Simulation summary

GePbSeTe (Pmn21, no. 31)
functional: HSE06 with spin-orbit coupling
HSE06 spin-splitting energy ΔE at the CBM: 92 meV
HSE06 band gap including spin-orbit coupling: 0.21 eV
HSE06 spin splitting at the valence band maximum: 152 meV
HSE06 lowest direct band gap minus fundamental band gap, both including spin–orbit coupling: 0.20 eV
valley splitting Δ_v of the valence band edge at the HSE06 level: 0.000 meV

O3PbPo (R3c, no. 161)
functional: HSE06 with spin-orbit coupling
HSE06 spin-splitting energy ΔE at the CBM: 783 meV
HSE06 band gap including spin-orbit coupling: 2.69 eV
HSE06 spin splitting at the valence band maximum: 0.000 meV
linear-in-k spin-splitting parameter of the valence band edge from HSE06: 0.05 eV Å
linear spin-splitting coefficient at the conduction band minimum (HSE06): 2.22 eV Å
HSE06 lowest direct band gap minus fundamental band gap, both including spin–orbit coupling: 0.08 eV

Ba3BiC4Cs4F3O12Se (P-6m2, no. 187)
functional: HSE06 with spin-orbit coupling
HSE06 spin-splitting energy ΔE at the CBM: 12 meV
HSE06 band gap including spin-orbit coupling: 0.31 eV
HSE06 spin splitting at the valence band maximum: 0.000 meV
HSE06 lowest direct band gap minus fundamental band gap, both including spin–orbit coupling: 0.00 eV
valley splitting Δ_v of the valence band edge at the HSE06 level: 0.000 meV

Sr3Ca2Hf4O13 (Cmc21)
functional: HSE06 with spin-orbit coupling
HSE06 spin-splitting energy ΔE at the CBM: 36 meV
Rashba parameter at the conduction band minimum (HSE06): 0.33 eV Å
relative weight of the Rashba component in the HSE06 conduction-band-edge spin texture: 50 %
fraction of the CBM spin texture along a single axis (HSE06): 100 %
HSE06 overall share of conduction-band-edge spins along a single axis: 100 %
valley splitting Δ_v of the valence band edge at the HSE06 level: 0.000 meV

PbS2Sn (Pmc21, no. 26)
functional: HSE06 with spin-orbit coupling
HSE06 spin-splitting energy ΔE at the CBM: 501 meV
HSE06 band gap including spin-orbit coupling: 0.70 eV
HSE06 spin splitting at the valence band maximum: 0.000 meV
linear-in-k spin-splitting parameter of the valence band edge from HSE06: 0.05 eV Å
HSE06 lowest direct band gap minus fundamental band gap, both including spin–orbit coupling: 0.34 eV
valley splitting Δ_v of the valence band edge at the HSE06 level: 0.000 meV
observed: PbS2Sn (Pnma): optical gap 1.05 eV

TlI-type SSn
functional: HSE06 with spin-orbit coupling
HSE06 spin-splitting energy ΔE at the CBM: 0.000 meV
HSE06 band gap including spin-orbit coupling: 0.31 eV
HSE06 spin splitting at the valence band maximum: 0.000 meV
linear-in-k spin-splitting parameter of the valence band edge from HSE06: 0.00 eV Å
linear spin-splitting coefficient at the conduction band minimum (HSE06): 0.00 eV Å
HSE06 lowest direct band gap minus fundamental band gap, both including spin–orbit coupling: 0.72 eV
observed: SSn (orthorhombic (GeS-type, Pnma)): band gap 1.09 eV (single crystal, 300 K, optical absorption)

AlO4P (P21, no. 4)
functional: HSE06 with spin-orbit coupling
HSE06 spin-splitting energy ΔE at the CBM: 0.000 meV
HSE06 band gap including spin-orbit coupling: 7.53 eV
HSE06 spin splitting at the valence band maximum: 1 meV
linear spin-splitting coefficient at the conduction band minimum (HSE06): 0.00 eV Å
HSE06 lowest direct band gap minus fundamental band gap, both including spin–orbit coupling: 0.00 eV
valley splitting Δ_v of the valence band edge at the HSE06 level: 1 meV
observed: AlO4P (phase not stated): optical gap 8.1 eV

BiCdCs2NaTe (Pmc21, no. 26)
functional: HSE06 with spin-orbit coupling
HSE06 spin-splitting energy ΔE at the CBM: 163 meV
linear spin-splitting coefficient at the conduction band minimum (HSE06): 2.94 eV Å
relative weight of the Rashba component in the HSE06 conduction-band-edge spin texture: 72 %
fraction of the CBM spin texture along a single axis (HSE06): 95 %
HSE06 overall share of conduction-band-edge spins along a single axis: 94 %
valley splitting Δ_v of the valence band edge at the HSE06 level: 0.000 meV

Bi2ILaTe4 (P63mc, no. 186)
functional: HSE06 with spin-orbit coupling
HSE06 spin-splitting energy ΔE at the CBM: 265 meV
valley splitting Δ_v of the valence band edge at the HSE06 level: 0.000 meV
HSE06 lowest direct band gap minus fundamental band gap, both including spin–orbit coupling: 0.00 eV

Bi2O5Te (Cmc21, no. 36)
functional: HSE06 with spin-orbit coupling
HSE06 spin-splitting energy ΔE at the CBM: 528 meV
valley splitting Δ_v of the valence band edge at the HSE06 level: 0.000 meV
HSE06 lowest direct band gap minus fundamental band gap, both including spin–orbit coupling: 0.08 eV

Pb2SnC6N3H24I7Br2 (P1, no. 1)
functional: HSE06 with spin-orbit coupling
HSE06 spin-splitting energy ΔE at the CBM: 210 meV
linear spin-splitting coefficient at the conduction band minimum (HSE06): 2.13 eV Å
relative weight of the Rashba component in the HSE06 conduction-band-edge spin texture: 45 %
fraction of the CBM spin texture along a single axis (HSE06): 64 %
HSE06 overall share of conduction-band-edge spins along a single axis: 52 %
valley splitting Δ_v of the valence band edge at the HSE06 level: 0.000 meV

BiO4SeYZr (R3m, no. 160)
functional: HSE06 with spin-orbit coupling
HSE06 spin-splitting energy ΔE at the CBM: 641 meV
HSE06 band gap including spin-orbit coupling: 2.41 eV
HSE06 spin splitting at the valence band maximum: 0.000 meV
linear-in-k spin-splitting parameter of the valence band edge from HSE06: 0.00 eV Å
HSE06 lowest direct band gap minus fundamental band gap, both including spin–orbit coupling: 0.33 eV
valley splitting Δ_v of the valence band edge at the HSE06 level: 0.000 meV

CH2ClF (P21)
functional: HSE06 with spin-orbit coupling
HSE06 spin-splitting energy ΔE at the CBM: 0.000 meV
HSE06 band gap including spin-orbit coupling: 7.70 eV
HSE06 share of the spin texture along one axis near the VBM: 100 %
HSE06 spin splitting at the valence band maximum: 8 meV
linear-in-k spin-splitting parameter of the valence band edge from HSE06: 0.09 eV Å
linear spin-splitting coefficient at the conduction band minimum (HSE06): 0.01 eV Å